rock-salt GeSe (Fm-3m)
functional: rev-vdW-DF2
volume: 22.4 Å³/atom
expt.: GeSe (Pnma): volume = 22.57 Å³/atom (diffraction)

Hf2ZrTiN4 (P2/m)
functional: DFT (PBEsol)
volume: 11.1 Å³/atom

Pb6SSe2Te3 (C2), (100)-plane biaxial strain: +1.6%
functional: SevenNet-l3i5 (machine-learned potential)
volume: 32.7 Å³/atom

In2GaAlN4 (I-4)
functional: GFN1-xTB (tight binding)
volume: 14.7 Å³/atom

LuRuB (P-62m), +1% biaxial strain in the (0001) plane
functional: DFT (PBEsol)
volume: 13.8 Å³/atom

Y3NbO7 (Cmmm), at 5 GPa
functional: PET-MAD-S 1.6 (machine-learned potential)
volume: 13.0 Å³/atom

MnNi3 (Pm-3m), (110)-plane biaxial strain: -0.8%
functional: MEAM (force field)
volume: 11.2 Å³/atom
expt.: unstrained MnNi3 (Pm-3m): volume = 11.60 Å³/atom (diffraction)

KBiHf2O6 (Pmm2)
functional: DFT (PBE)
volume: 14.4 Å³/atom

GaAl3P3As (Cm)
functional: PET-MAD-S 1.6+D3(BJ) (machine-learned potential)
volume: 20.7 Å³/atom

Pt6InBi (P4/mmm), -0.75% uniaxial strain along [001]
functional: DFT (PBE)
volume: 17.3 Å³/atom

Cd3ZnO4 (P-6m2)
functional: DFT (LDA)
volume: 13.9 Å³/atom

Hf2ZrS6 (P-3m1)
functional: DFT (PBE)
volume: 20.3 Å³/atom